First-principles data

TiCuCsSe3 [Cmc21], start: r²SCAN by G₀W₀@r2SCAN => minimum direct band gap Eg (G0W0 on r2SCAN) 1.03 eV, G₀W₀/r²SCAN gap difference Eg(direct) − Eg(fundamental) 0.05 eV
TiK2S3 [C2/c] by G₀W₀@r2SCAN => minimum direct band gap Eg (G0W0 on r2SCAN) 2.60 eV, G₀W₀/r²SCAN gap difference Eg(direct) − Eg(fundamental) 0.00 eV
GaY3S6 [Cmc21] by G₀W₀@r2SCAN => minimum direct band gap Eg (G0W0 on r2SCAN) 3.61 eV, G₀W₀/r²SCAN gap difference Eg(direct) − Eg(fundamental) 0.02 eV [measured: band gap = 2.88 eV (powder, optical absorption edge)]
Cd3SrO4 [Cmmm] by G₀W₀@r2SCAN => minimum direct band gap Eg (G0W0 on r2SCAN) 1.39 eV, G₀W₀/r²SCAN gap difference Eg(direct) − Eg(fundamental) 0.00 eV